Computed values

Crystal  Space group  experiment  Theory  Volume [Å³/atom]
Ba2HfSiO6  Fm-3m, No. 225  -  PBE0  12
LuNi2Pb  Fm-3m, No. 225  -  DFT-r2SCAN  17
Mn2Zn2N  P4/mmm  -  DFT-r2SCAN  13
B2 GdAu  -  volume = 23.19 Å³/atom (diffraction)  DFT-r2SCAN  24
Fe2Ge  P6/mmm  -  DFT-r2SCAN  15
Nb3Fe  Pm-3n, No. 223  -  DFT-PBE  16
Eu2AlSiO6  C2, No. 5  -  DFT-r2SCAN  14
Cs2NaAgF6  Fm-3m, No. 225  -  DFT-r2SCAN  17
Li2MgHfO4  P2/m, No. 10  -  DFT-r2SCAN  10
Mn3W2Br12  P2/m, No. 10  -  r2SCAN+U+rVV10  28
NaFeI2F2  I4_122, No. 98  -  r2SCAN+U  25
PbLu2Se4  C2/m  -  r2SCAN+rVV10  29